Simulation summary

* HgSnBi2 [Pmmn]: MACE-MPA-0 (machine-learned potential) enthalpy of formation 0.05 eV atom⁻¹
* Rh2Ni3 [Immm, No. 71]: DFT (PBEsol) cell volume per atom 11.7 Å3/atom
* Lu2CoCuO6 [R-3, No. 148]: DFT (r2SCAN) reciprocal of the direction-averaged inverse hole effective mass 1.882 m_0, largest atomic spin magnetic moment 0.808 Bohr magnetons
* InAlSbAs [R3m, No. 160]: PBEsol+D3(BJ) cell volume per atom 27.8 Å3/atom
* Cr4AgCdSe8 [F-43m, No. 216]: hybrid DFT (HSE06) calculated Eg 0.00 eV
* W2NbS4Te2 [P3m1]: rev-vdW-DF2 ρ_calc 7.442 g cm⁻³, ⟨dNN⟩ 2.560 Å, cell length a 3.258 Å, length of lattice vector c 20.48 Å, average distance from the Nb site to its 6 nearest neighbors 2.809 Å
* scheelite-type ScVO4 [I41/a], -1% biaxial strain in the (001) plane: DFT (PBEsol) calculated Eg 2.39 eV [observed: unstrained ScVO4 (I41/amd): optical gap 3.49 eV (77 K, lowest band of the luminescence excitation spectrum)]
* Nb3WPt4Si4 [Pm, No. 6]: PET-OMat-S (machine-learned potential) compression modulus 218 GPa
* Na2ZnSiSe4 [I-4, No. 82], at 4 GPa: AM05 calculated Eg 2.29 eV
* 1T-SnSe2 [P-3m1], -0.75% biaxial strain in the (10-10) plane: MS-PBEl reciprocal of the direction-averaged inverse hole effective mass 0.437 m_0
* Hg3ZnS2Te2 [P3m1]: DFT (r2SCAN) cell volume per atom 29.0 Å3/atom
* Zn2Si2Bi3Sb [C2, No. 5]: DFT (PBEsol) frequency of the lowest Γ-point optical mode (negative values denote imaginary frequencies) 32.96 cm-1
* BaNa2HfSe4 [I-42m, No. 121]: hybrid DFT (HSE06) calculated Eg^dir 3.353 eV
* NiCo2HfO6 [R3, No. 146]: HISS calculated Eg 3.53 eV
* TiSnS4 [P2/m]: optB88-vdW electronic density of states near the Fermi level (within about 0.2 eV) 0.205 states/eV per atom
* Ta3Nb2Rh [P4/mmm, No. 123]: GAM electronic density of states near the Fermi level (within about 0.2 eV) 0.862 states/eV per atom